First-principles data

At the BLYP level, MgIn₂S₄ (No. 74) shows a mean atomic volume of 24.0 A^3/atom. In the lab, MgIn2S4 (Fd-3m) shows a volume of 21.80 Å³/atom (diffraction).